r2SCAN+rVV10 predicts that Ba2PrAsS2 [I4/mmm, #139] has a volume of 30.8 Å³ per atom.
r2SCAN+U predicts that MgCoCr4O8 [F-43m, #216] has a volume of 10.4 Å³ per atom.
r²SCAN gives tristrontium magnesium disilicate [C2/c, #15] a volume of 12.8 Å³ per atom. In experiments on Sr3MgSi2O8 (P21/c), the volume is 12.78 Å³/atom (diffraction).
r²SCAN predicts that Fe2Si3 [Pbcn] (no spin) has a volume of 11.7 Å³ per atom.
r²SCAN gives Ti2Ta3V3O16 [P-1, #2] a volume of 10.9 Å³ per atom.
r2SCAN+rVV10 predicts that Zr2CS2 [P-3m1] has a volume of 18.5 Å³ per atom.
r2SCAN+U predicts that TlCu3O2 [I4/mmm, #139] has a volume of 16.2 Å³ per atom.
r²SCAN gives orthorhombic perovskite lanthanum indate a volume of 14.1 Å³ per atom. Measurements on it find a volume of 13.97 Å³/atom (295 K, diffraction).
GGA-PBEsol gives ScHfNb4 [P-3m1, #164] a volume of 18.7 Å³ per atom.
r²SCAN predicts that Li8Mg3CdSi4Te16 [P-4, #81] has a volume of 30.9 Å³ per atom.
HSE06+D3 predicts that P4Se5 [Pna2_1, #33] has a volume of 24.8 Å³ per atom. Experiment gives it a volume of 26.48 Å³/atom (diffraction).
r²SCAN gives KBaBi [P6_3/mmc, #194] a volume of 41.0 Å³ per atom.
r²SCAN gives TlSiTe3 [R-3] a volume of 33.4 Å³ per atom.
rev-vdW-DF2 gives Bi2Sb2C3H6Te5Cl2 [P1, #1] a volume of 22.4 Å³ per atom.
GGA-PBEsol gives La2AlI3 [P-3m1, #164] a volume of 36.5 Å³ per atom.
rev-vdW-DF2 predicts that Sb2Te3 [C2/m] has a volume of 32.5 Å³ per atom. Experimentally, Sb2Te3 (R-3m) has a volume of 31.97 Å³/atom (302 K, diffraction).
r²SCAN predicts that PtHfO4 [Pnma, #62] has a volume of 13.6 Å³ per atom.
PBE0 gives Ra2LuPaO6 [Fm-3m] a volume of 16.9 Å³ per atom.
r²SCAN predicts that Nb2GaC MAX phase [P63/mmc] has a volume of 14.4 Å³ per atom.
r²SCAN gives TiTaReOs [R-3m, #166] a volume of 15.4 Å³ per atom.
r²SCAN predicts that TiTa4B10 [Cmmm, #65] has a volume of 9.0 Å³ per atom.
r²SCAN gives Re6RuPt [P-6m2, #187] a volume of 14.5 Å³ per atom.
vdW-DF3-opt2 predicts that molybdenum diboride [R-3m, #166] has a volume of 9.5 Å³ per atom. When MoB2 (P6/mmm) is measured, the volume is 8.14 Å³/atom (diffraction).
r2SCAN+rVV10 predicts that Cs3NbTe4 [Pnma, #62] has a volume of 45.8 Å³ per atom.